First-principles data

Ba₂BiSbS₆ in C2/m, no. 12, uniaxially strained by +4.5% along [100], zero transverse strain by DFT (PBE) → energy relative to the unstrained cell 12.63 meV/atom, uniaxial stress, positive in tension 3.172 GPa
ordered Ta₀.₅Nb₀.₅RuCo in Imm2, no. 44, -1% strain applied along the [010] axis by r2SCAN meta-GGA → density of states within about 0.2 eV of the Fermi level 1.299 states/eV per atom, energy relative to the unstrained cell 1.239 meV/atom, uniaxial stress, positive in tension -2.776 GPa
LiCu3Al4O8 in C2, -1.5% biaxial strain in the (010) plane by DFT (PBEsol) → lattice constant a 7.337 Å, lattice constant b 7.697 Å, lattice constant c 6.298 Å, density 4.048 g/cm³, mean distance to the nearest neighbour 1.797 Å, shortest distance from Cu to its first shell of neighbours 1.881 Å
NaNiO2 in P-1 by PBE+U → largest spin moment on one atom 1.088 μB [experiment: NaNiO2 (monoclinic Jahn-Teller distorted layered structure, C2/m): ordered moment = 1 μB (powder, for Ni, neutron diffraction)]
Hf₂Zr₃VN₆ in C2, no. 5, uniaxially strained by +3% along [010], zero transverse strain by r2SCAN meta-GGA → mean distance to the nearest neighbour 2.238 Å, shortest distance from Hf to its first shell of neighbours 2.221 Å, longest distance from Hf to its first shell of neighbours 2.269 Å
PtPb₃Se₃Te in P4/mmm, no. 123 by r2SCAN meta-GGA → lattice constant a 6.079 Å, lattice constant c 5.902 Å, density 8.992 g/cm³, mean distance to the nearest neighbour 2.951 Å
Ca3Ag3AsP2 in P3 by rVV10 → calculated band gap 0.00 eV
ZrRuN₂ in R3̄m, no. 166, under biaxial strain of +2% in the (0001) plane, other dimensions fixed by DFT (PBE) → calculated band gap 0.48 eV
InGa₂B₂P₅ in I4̄m2, no. 119, biaxial ε_∥ = +0.5%, (001) plane by DFT (PBEsol) → volume 17.3 Å³/atom
ordered PdCoGe₀.₅Si₁.₅ in Pm, no. 6 by PET-OMat-S (machine-learned potential) (remark: without LO-TO splitting) → highest zone-center phonon 395 cm-1
Cu in Fm-3m by revTPSS → volume 11.2 Å³/atom [experiment: volume = 11.83 Å³/atom (diffraction)]
TiTaWMo in Cmm2, no. 35, biaxial ε_∥ = +0.8%, (010) plane by revTPSS → density of states within about 0.2 eV of the Fermi level 1.040 states/eV per atom
Mn2CO in R-3m by DFT-LDA → formation energy -0.65 eV/atom
InAlS₃ in P6₃/mmc, no. 194 by AM05 (remark: doubtful: it includes the strain energy of another functional's geometry) → formation energy -0.67 eV/atom
ScV₂N₂Br in P6̄m2, no. 187 by DFT (PBEsol) → density of states within about 0.2 eV of the Fermi level 0.688 states/eV per atom, shear modulus (Hill average) 69.93 GPa, Young's modulus (Hill average) 183.7 GPa, elastic constant C11 288.5 GPa, elastic constant C12 60.07 GPa, elastic constant C13 99.46 GPa
ordered AgTa₀.₅Nb₀.₅O₃ in P4/mmm, no. 123, lattice fixed to that of K₂TaNbO₆ by DFT (PBE) → lowest optical phonon at the zone centre (negative if imaginary) -205.5 cm⁻¹
ordered Al₀.₅In₀.₅As in P3m1, no. 156 by DFT-LDA (remark: doubtful: it includes the strain energy of another functional's geometry) → formation energy -0.15 eV/atom
In2GaP3 in I-4m2, -1% biaxial strain in the (110) plane by TASK → electron effective mass 0.17 m_e
Ag₃AlGa₂S₃Se₃ in Cm, no. 8 by DFT-LDA (remark: doubtful: it includes the strain energy of another functional's geometry) → formation energy -0.23 eV/atom
Cs₂Co₂P₂O₇ in Imm2, no. 44 by r2SCAN meta-GGA → magnetic moment 0.00 μB/atom
LaScAlN3 in P3m1 by PET-MAD-S 1.6 (machine-learned potential) → formation energy -1.47 eV/atom
Zr₈C₃N₅ in Cm, no. 8 by RPBE → density of states within about 0.4 eV of the Fermi level 0.271 states/eV per atom
Zr₂TiGeO₈ in Cm, no. 8, biaxial ε_∥ = -1.2%, (010) plane by DFT (PBEsol) → energy relative to the unstrained cell 4.218 meV/atom, mean in-plane stress, positive in tension -4.153 GPa
TiMoS₂Se₂ in P3m1, no. 156, +1.5% strain applied along the [112̄0] axis by PBE+D3(BJ) → lattice constant a 3.289 Å, lattice constant c 24.30 Å, density 5.287 g/cm³, mean distance to the nearest neighbour 2.462 Å, shortest distance from S to its first shell of neighbours 2.397 Å, longest distance from S to its first shell of neighbours 2.432 Å
Mn2OSe in P-4m2, +1% biaxial strain in the (001) plane by PET-OMat-S (machine-learned potential) → volume 19.3 Å³/atom
Sc5Pb3 in P63/mcm by DFT (PBE) → volume 24.6 Å³/atom [experiment: volume = 23.90 Å³/atom (diffraction)]
ordered In₀.₅Al₀.₅N in P3m1, no. 156 by r2SCAN meta-GGA → volume 12.9 Å³/atom
Ta3AlC4 in Cmmm by DFT (PBE) → lowest optical phonon at the zone centre (negative if imaginary) 79.39 cm⁻¹
ordered Ba₀.₅Sr₀.₅TaO₃ in Amm2, no. 38 by DFT (PBE) → density 8.296 g/cm³, mean distance to the nearest neighbour 2.183 Å, lattice constant a 7.784 Å, lattice constant b 3.193 Å, lattice constant c 11.00 Å, mean distance from the Ta site to its 6 nearest neighbours 2.081 Å
RhPtAl₂ in P4/mmm, no. 123 by PET-OMat-S (machine-learned potential) → elastic constant C11 193.8 GPa, elastic constant C12 214.6 GPa, elastic constant C13 141.6 GPa, elastic constant C33 294.6 GPa, elastic constant C44 87.20 GPa
nickel oxide in P4₂/mmc, no. 131, -2% strain applied along the [100] axis by DFT (PBEsol) → lowest optical phonon at the zone centre (negative if imaginary) 215.9 cm⁻¹
CaMgSeTe in R3m, no. 160 by revPBE+D3(BJ) → electron effective mass 0.41 m_e